First-principles data

At the r2SCAN meta-GGA level, Mg3In5 (Cmmm, No. 65) shows an E_f of -0.10 eV/atom.

Experimentally, PtS2 (P-3m1) has a band gap of 0.7 eV (powder, quoted from Hulliger). Experimentally, PtS2 (hexagonal, P-3m1) has a density of 7.66 g/cm³ (powder). According to HSE06+D3, platinum(IV) sulfide (R-3m, No. 166) has a calculated smallest valence-to-conduction band separation at the same k-point of 1.92 eV, a calculated energy gap including spin-orbit interaction of 1.50 eV, a crystal density of 7.68 g cm⁻³ and a decomposition energy (negative if stable) of 29 meV atom⁻¹.

According to r²SCAN+rVV10, SiTeS (C2/m, No. 12) has a calculated smallest valence-to-conduction band separation at the same k-point of 1.78 eV.

According to r²SCAN+U, CoV3O8 (Iba2, No. 45) (remark: the magnetic order is undecided) has a total magnetic moment per atom of 0.00 μ_B/atom.